DFT results

According to DFT (r2SCAN), Ir$_{7}$Pd$_{2}$ [P$\bar{6}$2m] (in the unit cell of Ni$_{7}$Pd$_{2}$) has a bulk modulus B of 802 GPa.

At the hybrid DFT (HSE06) level, BiSF [P4/nmm] shows a volume of 17.8 Å³ per atom.

According to DFT (PBEsol), AgCu [P21/m] has a volume of 14.1 Å³ per atom.

According to r2SCAN0, Ba$_{2}$CuSi$_{2}$O$_{7}$ [P$\bar{4}$2$_{1}$m] (under 4 GPa) has a calculated band gap E$_{g}$ of 5.21 eV.

According to rev-vdW-DF2, Sc$_{4}$NiZnAlGa [R3m] (remark: doubtful: it includes the strain energy of another functional's geometry) has a ΔE$_{f}$ of -0.50 eV per atom.

According to DFT (PBEsol), FeCo$_{10}$Ni [Pmm2] (under 15 GPa) has a unit-cell edge length a of 2.412 angstrom, a cell length b of 11.75 angstrom, a cell length c of 4.180 angstrom, a density of 9.866 g cm⁻³, a mean nearest-neighbour distance of 2.393 angstrom and a shortest Co–neighbor distance in the first coordination shell of 2.385 angstrom.

According to DFT (LDA), Au4Pd4Ge [I4/mmm] has a volume of 15.5 Å³ per atom.

At the MS-PBEl level, La$_{9}$Co$_{2}$NiBi$_{3}$ [P$\bar{3}$m1] (+2.4% axial strain in the [1$\bar{1}$00] direction) shows a calculated band gap E$_{g}$ of 0.00 eV.

According to DFT (PBEsol), Pd$_{2}$PtGa$_{2}$ [C2] has a DOS within ~0.2 eV of E$_{F}$ of 0.202 states/eV per atom.

According to DFT (PBEsol), MnNi2Ga [P4/mmm] (remark: not the ground state) has a volume of 11.7 Å³ per atom.

According to OFR2, Au$_{5}$Li$_{4}$ [I4/mmm] has a calculated band gap E$_{g}$ of 0.00 eV.

According to r2SCAN+D3(BJ), Ga$_{4}$TeSe$_{3}$ [Cm] has a volume of 26.2 Å³ per atom.

At the DFT (r2SCAN) level, SrAu$_{2}$Zn$_{2}$ [P4/nmm] shows a density of 9.568 g cm⁻³, a mean nearest-neighbour distance of 2.753 angstrom, a unit-cell edge length a of 4.528 angstrom, a cell length c of 10.37 angstrom and a mean first-shell distance at the Zn site of 2.611 angstrom.

According to HISS, HfPdCdAl [F-43m] has a calculated band gap E$_{g}$ of 0.00 eV.

According to DFT (PBEsol), Ir$_{3}$Sn$_{4}$ [C2/m] has a DOS within ~0.2 eV of E$_{F}$ of 0.552 states/eV per atom.

At the RPA@r2SCAN level, CSe$_{2}$ [P4$_{2}$/mnm] (initial structure: P41212) shows a ΔE$_{f}$ of 0.65 eV per atom.

At the SevenNet-l3i5 (machine-learned potential) level, YH$_{3}$ [Pmmn] shows a volume of 8.9 Å³ per atom. Experiment gives YH3 (P-3c1) a volume of 9.57 Å³/atom (diffraction).

According to SOGGA11, C$_{4}$H$_{5}$N$_{3}$Se [P$\bar{1}$] (remark: doubtful: it includes the strain energy of another functional's geometry) has a ΔE$_{f}$ of 0.14 eV per atom.

According to HSE06+D3, C$_{10}$H$_{14}$O$_{4}$Pt [P$\bar{1}$] (under 4 GPa) has a volume of 7.8 Å³ per atom. In the lab, C10H14O4Pt (P-1) at ambient pressure shows a volume of 9.54 Å³/atom (200 K, diffraction).

According to DFT (PBEsol), InNbO$_{4}$ [P2/c] (-1.6% axial strain in the [100] direction) has a CBM effective mass of 1.12 m0.

At the MACE-MPA-0 (machine-learned potential) level, FeCd$_{2}$SeTe$_{2}$ [C2/m] shows a ΔE$_{f}$ of -0.13 eV per atom.

At the DFT (r2SCAN) level, Hf$_{2}$CoAl$_{4}$ [Cm] shows a DOS within ~0.2 eV of E$_{F}$ of 0.590 states/eV per atom.

At the MS-PBEl level, InNi$_{5}$ [P$\bar{6}$2m] shows a DOS within ~0.2 eV of E$_{F}$ of 1.131 states/eV per atom, a spin polarization P close to the Fermi level of -57.44 % and a max. atomic spin moment m$_{s}$ of 0.540 μB.

At the SevenNet-0 (machine-learned potential) level, PdNiCuIn [Pmmm] shows a lowest Γ-point phonon frequency excluding acoustic modes (imaginary reported as negative) of 78.00 cm-1.